Simulation summary

At the CHGNet 0.3.0 (machine-learned potential) level, NiCuSe2S2 (P2/m) (uniaxial strain ε = +0.5% along [001]) shows an average volume per atom of 17.4 Å³/atom.

At the GGA-PBEsol level, SnSiO4 (P2) shows an average volume per atom of 14.0 Å³/atom.

At the r²SCAN+D3(BJ) level, GeGa2Te4 (R-3m) shows a ΔEf of -0.06 eV/atom.

At the GGA-PBEsol level, Pt (Fm-3m) shows an average volume per atom of 15.1 Å³/atom. When it is measured, the volume is 15.09 Å³/atom (diffraction).

At the GGA-PBEsol level, RbMg4ScAs4 (P2/m) shows a lowest zone-centre optic mode frequency (negative when imaginary) of 37.67 1/cm.

At the GGA-PBE level, Ta3Fe2NiC (Fd-3m) shows a maximum atom-resolved spin moment of 0.900 μB.

At the r²SCAN level, Mg6SeTe5 (Cmmm) shows an effective mass of electrons of 0.24 m₀.

According to r²SCAN, C11b MoSi2 has a mean density of states in a window of roughly ±0.2 eV centred on EF of 0.071 states/eV per atom.